Computed values

Q: What does PET-OMAD-S+D3(BJ) (machine-learned potential) give for tetragonal AlK2Te4Tl (I-42m)?
A: The average volume per atom is 29.9 Å3/atom.

Task: estimate the PBE0 result for orthorhombic Al2Ga2In3P7 (Imm2).
Answer: average volume per atom 22.5 Å3/atom

Q: What does GFN1-xTB (tight binding) give for tetragonal S2Ti (P4_2/mnm) (at 6 GPa)?
A: The average volume per atom is 17.1 Å3/atom.
In the lab, S2Ti (C2/m) at ambient pressure shows a volume of 39.12 Å³/atom (diffraction).

Q: What does PET-OMat-S (machine-learned potential) give for fcc Zn?
A: The average volume per atom is 15.2 Å3/atom.
In experiments on Zn (P63/mmc), the volume is 15.21 Å³/atom (diffraction).

Task: estimate the r²SCAN result for tetragonal AgGaTe4Zn2 (I-42m).
Answer: average volume per atom 29.6 Å3/atom

Q: What does r²SCAN give for orthorhombic ordered Cd0.5Mg0.5S0.25Te0.75 (Pmm2)?
A: The average volume per atom is 31.5 Å3/atom.

Q: What does HISS give for orthorhombic AuPd3W2 (Pmm2)?
A: The average volume per atom is 15.0 Å3/atom.

Q: What does rev-vdW-DF2 give for orthorhombic Al9HfNbW (Fmm2)?
A: The average volume per atom is 15.9 Å3/atom.

Task: estimate the revTPSS result for Ni3Pb (Pm-3m).
Answer: average volume per atom 13.0 Å3/atom

Q: What does PET-OMat-S (machine-learned potential) give for tetragonal MnOsSi4 (P4/mmm)?
A: The average volume per atom is 14.0 Å3/atom.

Q: What does GGA-PBEsol give for orthorhombic Ba4Cl5Sb (Immm)?
A: The average volume per atom is 36.5 Å3/atom.

Task: estimate the r²SCAN result for BC8 Si (-0.8% biaxial strain in the (001) plane).
Answer: average volume per atom 18.1 Å3/atom
Experimentally, unstrained Si (Ia-3) has a volume of 18.26 Å³/atom (diffraction).

Task: estimate the DFT-LDA result for Ta2N (P-31m).
Answer: average volume per atom 12.9 Å3/atom

Task: estimate the r²SCAN result for monoclinic C2NNb6O3 (Cm).
Answer: average volume per atom 11.8 Å3/atom

Task: estimate the rVV10 result for trigonal PtS6Se2Sn3 (P3m1) (+2.4% uniaxial strain along [11-20]).
Answer: average volume per atom 23.7 Å3/atom

Q: What does r²SCAN+D3(BJ) give for CaBi2ZrO6 (R3) (at 6 GPa)?
A: The average volume per atom is 13.9 Å3/atom.

Q: What does GGA-PBEsol give for rock-salt CdSe?
A: The average volume per atom is 22.3 Å3/atom.
Experimentally, CdSe (P63mc) has a volume of 28.05 Å³/atom (diffraction).

Q: What does HISS give for trigonal Bi2CeLi3 (P-3m1)?
A: The average volume per atom is 24.1 Å3/atom.
As measured, Bi2CeLi3 (P-3m1) has a volume of 23.63 Å³/atom (200 K, diffraction).

Q: What does optB86b-vdW give for Sr2HgI4 (R-3m)?
A: The average volume per atom is 45.2 Å3/atom.

Q: What does vdW-DF-cx give for Ga3PAs2 (I-4m2) (-1.2% biaxial strain in the (001) plane)?
A: The average volume per atom is 22.3 Å3/atom.

Q: What does DFT-LDA give for AlBr2I (P-1) (at 6 GPa)?
A: The average volume per atom is 25.0 Å3/atom.

Q: What does r²SCAN give for InAl3N3P (Pm) (-0.75% biaxial strain in the (001) plane)?
A: The average volume per atom is 13.6 Å3/atom.

Q: What does HSE give for rhombohedral La2Zn2Zr3 (R3m)?
A: The average volume per atom is 25.1 Å3/atom.

Q: What does HSE give for hexagonal AlSb (P6_3/mmc) (-1% biaxial strain in the (0001) plane)?
A: The average volume per atom is 22.8 Å3/atom.
In experiments on unstrained AlSb (F-43m), the volume is 28.86 Å³/atom (diffraction).

Task: estimate the r²SCAN+SOC result for hexagonal CInTaTi (P-6m2).
Answer: average volume per atom 15.1 Å3/atom

Task: estimate the HSE result for orthorhombic Co5Si (Cmmm) (remark: doubtful).
Answer: average volume per atom 11.4 Å3/atom

Task: estimate the r²SCAN result for orthorhombic ordered Ba0.5Ca0.5MgAu2Sn (C222).
Answer: average volume per atom 24.3 Å3/atom

Q: What does SevenNet-0 (machine-learned potential) give for orthorhombic ordered In0.25Ga0.75Sb0.5As0.5 (Pmm2)?
A: The average volume per atom is 28.3 Å3/atom.

Task: estimate the GGA-PBEsol result for monoclinic AgS4Sr2Y (P2/m).
Answer: average volume per atom 23.4 Å3/atom

Q: What does r²SCAN+rVV10 give for ZrVSe2Te2 (P2/m)?
A: The average volume per atom is 25.7 Å3/atom.

Task: estimate the revTPSS result for cubic CuPbRhTi (F-43m).
Answer: average volume per atom 15.7 Å3/atom

Task: estimate the r²SCAN result for Li2SiSe3 (Imm2).
Answer: average volume per atom 22.7 Å3/atom